- AlH3 (R-3c): DFT-r2SCAN formation energy per atom -0.07 eV/atom [measured: formation enthalpy -12 kJ/mol (298 K, calorimetry)]
- B-type samaria: r2SCAN0 (remark: 4f levels left out) calculated band gap E$_{g}$ 6.36 eV [measured: Sm2O3 (B-form, C2/m): optical gap 5.04 eV (film, 298 K, UV absorption edge)]
- K$_{2}$B$_{4}$O$_{7}$ (potassium tetraborate) (P$\bar{1}$): BLYP formation energy per atom -2.49 eV/atom [measured: K2B4O7 (phase not stated): formation enthalpy -796.9 kcal/mol (polycrystal, 298 K, solution calorimetry)]
- orthorhombic copper germanate (Pmma), on the r2SCAN+rVV10 structure: r2SCAN+rVV10 with independent particles and HSE06's gap optical dielectric constant 3.58 [measured: electronic permittivity 3 (along y, axis labelled y in source)]
- TiN (titanium mononitride): OFR2 (remark: the same as without the splitting, since it is a metal in OFR2) frequency of the highest optical mode at Γ with LO–TO splitting 532 cm⁻¹
- GdIr$_{2}$ (Fd$\bar{3}$m): revPBE local spin moment on Gd 6.99 Bohr magnetons
- chalcopyrite copper gallium selenide, on the r2SCAN structure: HSE06 with spin-orbit coupling calculated band gap E$_{g}$ 1.29 eV [measured: band gap 1.67 eV (chalcopyrite)]
- beta-strontium cyanamide (R$\bar{3}$m): BEEF-vdW lattice constant a 4.023 Å, unit cell dimension c 15.216 Å [measured: a = 3.973, c = 15.028 Å (293 K, diffraction)]
- PbVO3Cl (Pnma), on the r2SCAN+rVV10 structure: LC-ωPBE calculated band gap E$_{g}$ 8.26 eV [measured: band gap 2.25 eV (powder, diffuse reflectance)]
- zircon-type yttrium chromate(V): rVV10 lattice constant a 7.158 Å, unit cell dimension c 6.322 Å [measured: a = 7.089, c = 6.281 Å (zircon, 300 K, powder XRD)]
- rhodochrosite (manganese(II) carbonate) (R$\bar{3}$c): rVV10 lattice constant a 4.803 Å, unit cell dimension c 15.565 Å [measured: a = 4.768, c = 15.635 Å (calcite-type, crystal structure refinement from earlier work)]
- CsLu7S11 (Cmce): r2SCAN+D3 atomic volume 24.8 Å³/atom [measured: volume 25.13 Å³/atom (293 K, diffraction)]
- Sc$_{5}$Pb$_{3}$ (P6$_{3}$/mcm): DFT-r2SCAN atomic volume 24.3 Å³/atom [measured: volume 23.90 Å³/atom (diffraction)]
- KPb$_{2}$Cl$_{5}$ (potassium lead chloride) (P2$_{1}$/c): rVV10 isotropic modulus of rigidity 12.2 GPa, tensile modulus (isotropic) 32.1 GPa, Poisson coefficient ν in the isotropic approximation 0.314, elastic constant C$_{11}$ 46.9 GPa, elastic constant C$_{12}$ 23.9 GPa, elastic constant C$_{13}$ 23.6 GPa [measured: shear modulus 11 GPa (G44, approximate), Young's modulus 29.9 GPa (E1, approximate)]
- Tl$_{2}$Te (dithallium telluride) (C2/c): MACE-MPA-0 (a learned potential that was trained on PBE), at its own relaxed structure and not DFT's atomic volume 36.5 Å³/atom [measured: volume 32.68 Å³/atom (293 K, diffraction)]
- rock-salt AgBr (Fm-3m), on the r2SCAN structure: TASK calculated band gap E$_{g}$ 2.32 eV [measured: band gap 2.7 eV (indirect)]
- 9R-barium ruthenate: revPBE+D3 atomic volume 13.8 Å³/atom [measured: volume 13.78 Å³/atom (diffraction)]
- NaBaP$_{3}$O$_{9}$ (P2$_{1}$2$_{1}$2$_{1}$): rVV10 calculated band gap E$_{g}$ 5.16 eV
- HoPt$_{2}$ (Fd$\bar{3}$m): RPBE lattice constant a 7.725 Å [measured: a = 7.586 Å (diffraction)]
- hexagonal Mn$_{3}$Ge (P6$_{3}$/mmc): DFT-HSE06 local spin moment on Mn 4.29 Bohr magnetons [measured: ordered moment 2.4 μB (D0_19, for Mn, 77 K, composition Mn3.4Ge)]
- PtSe$_{2}$ (platinum diselenide) (P$\bar{3}$m1), on the r2SCAN structure: DD-RSH-CAM with spin-orbit coupling calculated band gap E$_{g}$ 0.77 eV [measured: PtSe2 (1T, P-3m1): band gap 0.62 eV (film, bilayer, scanning tunneling spectroscopy)]
- rocksalt niobium monocarbide: revPBE+D3 bulk modulus K 324 GPa [measured: bulk modulus 307 GPa (initial value from lattice parameter compression, shock-based marker pressure scale, high-pressure X-ray diffraction)]
- rocksalt strontia: DFT-PBE frequency of the highest optical mode at Γ with LO–TO splitting 446 cm⁻¹, LO(Γ) frequency 446 cm⁻¹ [measured: zone-centre LO phonon 487 cm⁻¹ (cubic)]
- Mo$_{2}$BC (molybdenum borocarbide) (Cmcm): SCAN isotropic modulus of rigidity 194 GPa, tensile modulus (isotropic) 490 GPa, Poisson coefficient ν in the isotropic approximation 0.260, elastic constant C$_{11}$ 566 GPa, elastic constant C$_{12}$ 219 GPa, elastic constant C$_{13}$ 223 GPa [measured: Young's modulus 460 GPa (orthorhombic)]
- TbPO$_{4}$ (terbium orthophosphate) (I4$_{1}$/amd): PBE+D3, under hydrostatic pressure bulk modulus K 142 GPa
- cubic CABB: PET-OMAD, harmonic, on a structure that the potential relaxed and DFT didn't (remark: without LO-TO splitting) highest Γ-point phonon frequency 174 cm⁻¹ [measured: highest zone-centre phonon 177.3 cm⁻¹ (single crystal, multi-wavelength Raman spectroscopy)]
- SrGa$_{2}$S$_{4}$ (strontium thiogallate) (Fddd): DFT (LDA) static dielectric constant ε$_{0}$ 9.3 [measured: static permittivity 14 (orthorhombic)]
- beta-brass (CuZn): DFT-r2SCAN cohesive energy per atom 2.79 eV/atom
- rocksalt rubidium fluoride (Fm$\bar{3}$m): DFT-HSE06 optical dielectric constant 1.97 [measured: electronic permittivity 1.93 (NaCl structure, 290 K)]
- β-NaFeO2-type lithium indium sulfide, on the r2SCAN structure: DD-r2SCANH with spin-orbit coupling calculated smallest valence-to-conduction band separation at the same k-point 4.04 eV [measured: band gap 3.59 eV (298 K)]
- DyVO$_{4}$ (dysprosium vanadate) (I4$_{1}$/amd): LAK lattice constant a 7.158 Å, unit cell dimension c 6.337 Å [measured: a = 7.148, c = 6.308 Å (powder)]
- Fe$_{2}$(SeO$_{3}$)$_{3}$ (ferric selenite) (P6$_{3}$/m): PET-OMATPES (a learned potential that was trained on r2SCAN), at its own relaxed structure and not DFT's formation energy per atom -1.08 eV/atom [measured: Fe2(SeO3)3 (phase not stated): formation enthalpy -1706.2 kJ/mol (298 K)]